Computed values

DD-RSH-CAM run on C6H2Cl4 (P21/c) finished: theoretical smallest direct gap = 6.272 eV
evGW@r²SCAN run on As4Te5 (P21/m) finished: theoretical smallest direct gap = 1.683 eV
N12-SX run on Ga4Al2As3Sb3 (P3m1), +3% biaxial strain in the (0001) plane, other dimensions held finished: theoretical smallest direct gap = 0.195 eV
HSE06 run on Sr2NbN3 (C2/c), +2% biaxial strain parallel to (001) finished: theoretical smallest direct gap = 3.462 eV, energy relative to the unstrained cell = 5.690 meV/atom, mean in-plane stress, positive in tension = 2.692 GPa
HSE06+D3 run on C14H18Ag2Cl4N2 (C2/m), +3% biaxial strain parallel to (001) finished: theoretical smallest direct gap = 1.799 eV, energy relative to the unstrained cell = 0.942 meV/atom, mean in-plane stress, positive in tension = 0.583 GPa
GW (G₀W₀@PBEsol) run on CuAu-ordered In0.5Ga0.5P (P-4m2), -2.4% biaxial strain parallel to (001) finished: theoretical smallest direct gap = 1.702 eV [experiment: unstrained In0.5Ga0.5P (alloy, F-43m): band gap 1.9 eV (295 K)]
B1WC run on AuAgS4 (P2/c) finished: theoretical smallest direct gap = 1.856 eV
PBEsol run on ZrTi2GeO8 (Cm), at 5 gigapascals finished: theoretical smallest direct gap = 3.012 eV
HSE06@PBE run on MgZn2S3 (I-4m2) finished: theoretical smallest direct gap = 3.652 eV
GAM run on InGaAl3Sb5 (Cm), under biaxial strain of +1.6% in the (001) plane, other dimensions fixed (remark: doubtful: the gap is so narrow that the bands may be crossed or inverted) finished: theoretical smallest direct gap = 0.065 eV
HSEsol run on PbGeP2 (I-42d) finished: theoretical smallest direct gap = 0.425 eV
DD-RSH-CAM run on Y2ZnSnO6 (C2/m), at 2.5 gigapascals finished: theoretical smallest direct gap = 5.793 eV, median energy of the optical transitions = 11.76 eV
HSE06 run on Pb3Cd2Se5 (R-3m) finished: theoretical smallest direct gap = 0.992 eV
HSE06 run on ZnSiPBi (Cc) finished: theoretical smallest direct gap = 1.094 eV, hole mass (harmonic mean over directions) = 0.157 m_e
HSE06 run on CaFeSi2O6 hedenbergite, without spin polarization finished: theoretical smallest direct gap = 4.658 eV
mTASK run on Sc2MoO6 (I-42m), on the lattice of Lu2MoO6 finished: theoretical smallest direct gap = 4.472 eV
r²SCAN+D3(BJ) run on CdSnO2 (Pmm2), at 4 GPa finished: theoretical smallest direct gap = 0.886 eV
GW (G₀W₀@r²SCAN) run on Ga6Al2Se5S3 (P3m1) finished: theoretical smallest direct gap = 2.790 eV
HSE06 run on Sr2CaSn3O9 (Pm) finished: theoretical smallest direct gap = 3.800 eV
DSH run on SiCl2F3I (Cmce), at 1 GPa finished: theoretical smallest direct gap = 5.489 eV
r²SCAN+D3(BJ) run on C10H8N2O2S (P-1) finished: theoretical smallest direct gap = 2.468 eV
TM run on CsRbNa2Cd2O4 (C2), +2.4% biaxial strain parallel to (001) finished: theoretical smallest direct gap = 1.259 eV
HSE06 run on CaZn5Se2Te4 (P3m1) finished: theoretical smallest direct gap = 1.588 eV
HSE06 run on Ag3AuCd2O8 (P-1), -1.2% biaxial strain parallel to (010) finished: theoretical smallest direct gap = 2.118 eV
HSEsol run on C28H24N2O4S4 (P-1), at 1.5 gigapascals finished: theoretical smallest direct gap = 1.781 eV
HSE06 run on SnGeO4 (I-4) finished: theoretical smallest direct gap = 4.954 eV, shear modulus (Hill average) = 12.38 GPa, Young's modulus (Hill average) = 31.00 GPa, elastic constant C11 = 47.65 GPa, elastic constant C12 = -2.67 GPa, elastic constant C13 = 16.50 GPa
PBEsol run on BSb (P42/mnm) finished: theoretical smallest direct gap = 0.711 eV
HSE06@PBE run on Pb2BiTaO6 (C2/m) finished: theoretical smallest direct gap = 3.237 eV
LAK run on Ge6SnSe8 (R-3), +2.4% shear strain between [1-100] and [0001] finished: theoretical smallest direct gap = 0.717 eV
PBEsol run on Al2B6N5P3 (P3m1), [1-100] axis strained by +2%, remaining dimensions unchanged (remark: doubtful: the gap is so narrow that the bands may be crossed or inverted) finished: theoretical smallest direct gap = 0.696 eV
r²SCAN+rVV10 run on C7H7NO3S (P-1) finished: theoretical smallest direct gap = 2.001 eV
r2SCAN run on Cd2ZnSe3 (P3m1), in the Cd2ZnS3 lattice finished: theoretical smallest direct gap = 1.347 eV [experiment: unstrained Cd2ZnSe3 (alloy, P63mc): band gap 1.99 eV (295 K, photoluminescence)]